DFT results

LaYAl2O6 (I-42m, no. 121) ((100) plane strained biaxially by +3%, remaining dimensions unchanged) was studied in PBE0@PBE, where its calculated VBM–CBM gap equals 5.97 eV.

ordered In0.25Al0.75P0.5As0.5 (Pmm2, no. 25) was studied in DFT (PBEsol), where its calculated VBM–CBM gap equals 1.04 eV.

Within HSE06@PBE, Ge5SnN8 (Pm) is found to have a calculated VBM–CBM gap of 2.85 eV.

ScInSe2Te (R3m, no. 160) (cell parameters taken from ScGaSe2Te) was studied in DFT-LDA, where its calculated VBM–CBM gap equals 0.00 eV.

FeSi-type RuSi (P213) (+3% biaxial strain in the (001) plane, other dimensions held) was studied in DFT (PBEsol) (remark: doubtful: the gap is so narrow that the bands may be crossed or inverted), where its calculated VBM–CBM gap equals 0.11 eV. Experimentally, unstrained RuSi (P213) has a band gap of 0.26 eV (electrical transport).

Within DFT (PBE), Ta3CN2 (Imm2, no. 44) (sheared by +2.25% between the [001] and [100] axes) is found to have a calculated VBM–CBM gap of 0.00 eV.

ordered Ge0.5Sn0.5O2 (Cmmm, no. 65) (cell parameters taken from GeTiO4) was studied in PBE0, where its calculated VBM–CBM gap equals 3.93 eV.

Within DFT-LDA, YSb (F-43m) is found to have a calculated VBM–CBM gap of 1.38 eV.

Within DFT (PBEsol), MgLaYO4 (I4mm, no. 107) is found to have a calculated VBM–CBM gap of 2.70 eV.

Ni2In3 (P-3m1, no. 164) (biaxial ε_∥ = +1%, (0001) plane) was studied in DFT-LDA, where its calculated VBM–CBM gap equals 0.00 eV.

Within HSE06 hybrid DFT, MgGeTi2O6 (R3, no. 146) is found to have a calculated VBM–CBM gap of 2.52 eV.

Within HSE06 hybrid DFT, ordered RbBr0.5I0.5 (P4/mmm, no. 123) (cell parameters taken from Cs2BrI) is found to have a calculated VBM–CBM gap of 4.72 eV.

Within DFT (PBE), calcite CaCO3 (R-3c, no. 167) ((0001) plane strained biaxially by +1.6%, remaining dimensions unchanged) is found to have a calculated VBM–CBM gap of 5.08 eV.

Within GLLB-SC, ordered Ge0.25Si0.75 (P3m1, no. 156) (biaxial ε_∥ = +1.2%, (0001) plane) is found to have a calculated VBM–CBM gap of 0.47 eV.

Within GW (G0W0@PBE), In2GaP3 (I-4m2, no. 119) (biaxial ε_∥ = -3%, (001) plane) is found to have a calculated VBM–CBM gap of 1.58 eV.

Within DFT (PBEsol), a freestanding sheet of ordered PbS0.5Se0.5 is found to have a calculated VBM–CBM gap of 1.29 eV.

Sb2Se3 (Pnma, no. 62) (biaxial ε_∥ = +1%, (100) plane) was studied in PBE0@PBE, where its calculated VBM–CBM gap equals 1.90 eV. As measured, unstrained Sb2Se3 (orthorhombic, Pnma) has a band gap of 1.2 eV (0 K, approximate).

cubic CaZrO3 (Pm-3m) was studied in DFT (PBEsol), where its calculated VBM–CBM gap equals 3.28 eV.

Within HSE06@PBE, BaPbSn2O6 (Amm2, no. 38) ((001) plane strained biaxially by +3%, remaining dimensions unchanged) is found to have a calculated VBM–CBM gap of 1.43 eV.

BiVS4 (P-6m2, no. 187) (antiferromagnetic order between adjacent (10-10) planes) was studied in PBE+D3(BJ), where its calculated VBM–CBM gap equals 0.00 eV.

Within PBEsol+D3, ordered In0.5Al0.5P0.5Sb0.5 (Pmm2, no. 25) (biaxial ε_∥ = -0.75%, (010) plane) (remark: doubtful: the gap is so narrow that the bands may be crossed or inverted) is found to have a calculated VBM–CBM gap of 0.11 eV.

Within DFT (PBE), ZrMoN2 (P-6m2) (at 2.5 GPa) is found to have a calculated VBM–CBM gap of 0.00 eV.

SrAs2O6 (P-31m, no. 162) (at 8 GPa) was studied in GW (G0W0@PBE), where its calculated VBM–CBM gap equals 6.63 eV.

CaCd2ZnO4 (Pm) was studied in HSE06@PBE, where its calculated VBM–CBM gap equals 2.01 eV.